Crystal  Symmetry  Case  measured  Functional  Remark  Result
1T-PtSe2  P-3m1  -  -  LDA  -  D(E) averaged from about 0.2 eV below to about 0.2 eV above E_F 0.254 states/eV per atom; G_VRH 40.68 GPa; Hill-averaged Young's modulus 103.6 GPa; elastic constant C11 190.2 GPa; elastic constant C12 67.79 GPa; elastic constant C13 55.87 GPa
VTi2WS8  Cmm2, no. 35  (001) plane strained biaxially by +2.4%  -  r²SCAN  -  first-shell Ti bond distance (max.) 2.552 angstrom; out-of-plane strain normal to (001) -1.582 %
Fe2Ni  Fm-3m, no. 225  -  -  LAK  -  volume 14.5 Å³ per atom
Ni4ZnO5  Immm  -  -  rigid-ion Morse (force field)  -  volume 9.2 Å³ per atom
ScSi2NbO8  I-4m2, no. 119  (001) plane strained biaxially by +2.4%  -  PBE  doubtful  conduction-band effective mass 2.26 m_0
Mg3Ru2  P4132  +1% biaxial strain in the (001) plane, other dimensions held  -  PBE  -  mean NN distance 2.718 angstrom; min. Ru–1NN distance 2.561 angstrom; first-shell Ru bond distance (max.) 3.000 angstrom
potassium telluride (K2Te)  Fm-3m, no. 225  +3.6% shear deformation between [001] and [110]  -  PBE  -  ε(0) 6.3
NbTaK2O6  R3m, no. 160  at 6 GPa  -  PBEsol  -  crystal density 6.034 g/cc; mean NN distance 2.137 angstrom; ⟨d⟩ from the K site to its 3 NNs 2.792 angstrom
10H-zinc sulphide  -  -  volume 19.76 Å³/atom (10-layer polytype, diffraction)  PBE  -  volume 20.2 Å³ per atom
β-indium monoselenide  P63/mmc, no. 194  (0001) plane strained biaxially by +1.6%, remaining dimensions unchanged  unstrained InSe (P63/mmc): highest zone-centre phonon 227 cm⁻¹ (micro-Raman at room temperature)  LDA  without LO-TO splitting  highest-frequency Γ mode without LO–TO splitting 222 1/cm
germanium monosulfide (GeS)  F-43m, no. 216  -  GeS (Pnma): smallest direct gap 1.6 eV (single crystal, room-temperature absorption)  PBE  doubtful: the gap is so narrow that the bands may be crossed or inverted  calculated minimum direct energy gap 0.931 eV
wurtzite GaN  P63mc  +0.5% biaxial strain in the (0001) plane  unstrained GaN (P63mc): volume 11.52 Å³/atom (diffraction)  PBEsol+D3(BJ)  -  volume 11.4 Å³ per atom
Al2CoRu  Fm-3m, no. 225  uniaxial strain ε = -2.4% along [111]  -  PET-OMat-S (machine-learned potential)  -  lowest zone-centre optic mode frequency (negative when imaginary) 209.8 1/cm
AgCrS2  C2/m  -1.2% biaxial strain in the (001) plane  -  PBEsol  -  magnetic moment 0.00 μ_B/atom
Ru4Mo  P-6m2, no. 187  (0001) plane strained biaxially by +1%  -  WC  -  calculated bandgap energy 0.00 eV
Sn3Si5  Cmm2  +1% uniaxial strain along [100]  -  GFN1-xTB (tight binding)  -  E(ε) − E(0) 0.839 meV/atom; σ (uniaxial, tension positive) 1.186 GPa
GaIn  I-4m2, no. 119  -  -  PBE  -  volume 24.0 Å³ per atom
rhombohedral potassium niobate  -  (0001) plane strained biaxially by +1%  -  SCAN  doubtful  harmonic mean of the directional hole effective masses 1.659 m_0
Tl2ClBr  P4mm, no. 99  -  -  LDA  -  volume 26.5 Å³ per atom
Mn3VO8  R-3m, no. 166  uniaxial strain ε = +2.25% along [11-20]  -  PBE+D3(BJ)  -  D(E) averaged from about 0.4 eV below to about 0.4 eV above E_F 0.298 states/eV per atom; largest atomic spin magnetic moment 2.909 μB; E(ε) − E(0) 4.781 meV/atom; σ (uniaxial, tension positive) 6.425 GPa
NaAgO2  C2/m  +4.5% shear strain between [010] and [100]  -  vdW-DF-C09  -  E(ε) − E(0) 1.863 meV/atom; τ_shear 1.027 GPa
cesium tetrachloromercurate (Cs2HgCl4)  P21, no. 4  (010) plane strained biaxially by -1.6%  -  PBEsol  -  conduction-band effective mass 0.63 m_0
Nb2Pd3S8  Pbam, no. 55  (001) plane strained biaxially by -0.75%  -  PET-OMat-S (machine-learned potential)  -  volume 21.3 Å³ per atom
SnHfCaSrO6  I-4, no. 82  -  -  MACE-MPA-0 (machine-learned potential)  -  formation enthalpy -2.96 eV atom⁻¹
CeLaH6  R-3m, no. 166  (11-20) plane strained biaxially by -1.2%  -  PBEsol  -  volume 9.8 Å³ per atom
FeCs2Cl4  I4/mmm, no. 139  -  -  SevenNet-l3i5 (machine-learned potential)  -  G_VRH 4.83 GPa; Hill-averaged Young's modulus 13.27 GPa; elastic constant C11 32.16 GPa; elastic constant C12 9.67 GPa; elastic constant C13 10.35 GPa; elastic constant C33 31.67 GPa
ReMoW2Te8  Pmm2, no. 25  -  -  rev-vdW-DF2  -  volume 25.4 Å³ per atom
PZO (PbZrO3)  Amm2, no. 38  (010) plane strained biaxially by -1.6%  -  r²SCAN  -  conduction-band effective mass 0.34 m_0
Ni3PtGe4  Pmc21, no. 26  uniaxial strain ε = +4.5% along [100]  -  PBE  -  D(E) averaged from about 0.4 eV below to about 0.4 eV above E_F 0.308 states/eV per atom
NiAg  Pm-3m  -  -  TPSS  -  magnetic moment 0.13 μ_B/atom
RuCuBaAs2  I-4m2, no. 119  uniaxial strain ε = +2% along [001]  -  r²SCAN  -  volume 21.5 Å³ per atom
β-silicon nitride  P63/m, no. 176  at 5 GPa  Si3N4 (Fd-3m) at ambient pressure: band gap 4.85 eV (powder, soft X-ray emission and absorption)  HSE06@PBE  -  calculated minimum direct energy gap 6.106 eV